DFT results

AM05 predicts that cubic perovskite potassium tantalum oxide (remark: the highest polar mode's) has a Γ-point TO mode frequency of 519 cm⁻¹.
rVV10 gives monoclinic Rb4Ge(P2S6)2 in C2/c a ΔHf of -0.70 eV per atom.
rVV10 predicts that L21 Ni2MnGa has a ΔHf of -0.23 eV per atom. As measured, it has a formation enthalpy of -119 kJ/mol (give or take 0.04, by high-temperature direct reaction calorimetry).
BEEF-vdW gives CrF2 in P21/c a unit-cell parameter a of 3.663 Å, a b of 4.798 Å, a c-axis length of 5.605 Å and a unit cell parameter beta of 120.17 deg. As measured, CrF2 (P21/c) has a = 3.513, b = 4.713, c = 5.565 Å (293 K, powder XRD, on the paper's own axes).